Calculated properties

Q: What does vdW-DF-cx give for InCoBa2 (R3m)?
A: The E_f is 0.10 eV per atom.

In the lab, SnNi2Ti (Fm-3m) shows a formation enthalpy of -187 kJ/mol (298 K, direct reaction calorimetry).
Task: estimate the MACE-MPA-0 (machine-learned potential) result for Heusler SnNi2Ti.
Answer: E_f -0.43 eV per atom